## Pb2MgSe3 (space group Immm), +1% biaxial strain in the (001) plane
MACE-MPA-0 (machine-learned potential) results
atomic volume: 27 Å³/atom

## Ge3Pd4Ti (space group I4/mmm)
PBEsol results
stiffness matrix element C33: 166.8 GPa
stiffness matrix element C44: 21.31 GPa
VRH Poisson's ratio: 0.437
speed of sound (longitudinal, polycrystalline): 4.359 km s⁻¹
transverse sound velocity vt of the polycrystalline aggregate: 1.458 km s⁻¹
Debye characteristic temperature from elastic data: 199.9 K

## open-framework Si (Si24) (space group Cmcm)
PBEsol results
atomic volume: 22 Å³/atom
experiment: Si (Fd-3m): volume = 20.02 Å³/atom (diffraction)

## BaRhO6I (space group P312), at 10 GPa
HSE06 results
remark: doubtful: two programs disagree under PBEsol
a-axis length: 5.122 Å
mean distance to the closest neighbouring atom: 1.956 Å

## tritin tetroxide (Sn3O4) (space group P2_1/c), ε_[001] = +1.5%, uniaxial
r²SCAN+rVV10 results
atomic volume: 16 Å³/atom

## CuSe4Zn3 (space group P-43m)
mBEEF results
computed energy band gap: 0.0 eV

## cristobalite-like germanium diselenide (space group I-42d)
PBEsol results
softest optical mode frequency at q = 0 (negative if unstable): 47.11 cm^-1

## VNi (space group P4/mmm), +1% uniaxial strain along [001]
PBEsol+DMFT results
largest paramagnetic-state d-shell local moment at long times: 0.253 Bohr magnetons
maximum instantaneous local moment of a d shell: 1.911 Bohr magnetons
quasiparticle mass enhancement 1/Z: 1.402

## BiO4P4Sb3 (space group P1)
rVV10 results
conduction-band effective mass: 0.32 m₀

## MoS8W3 (space group Imm2)
optB86b-vdW results
atomic volume: 18 Å³/atom

## Mg2TiSiN4 (space group Pmn21), +1% biaxial strain in the (001) plane
LAK results
computed energy band gap: 3.3 eV

## hafnon (hafnium silicate)
HSE06 results
a-axis length: 6.560 Å
c lattice constant: 5.946 Å
ρ_calc: 7.024 g/cm³
mean distance to the closest neighbouring atom: 1.703 Å
shortest Hf–X distance (X in the first shell): 2.109 Å
first-shell Hf bond distance (max.): 2.249 Å
experiment: a = 6.57, c = 5.96 Å (hafnon), density = 7 g/cm³ (tetragonal, 298 K)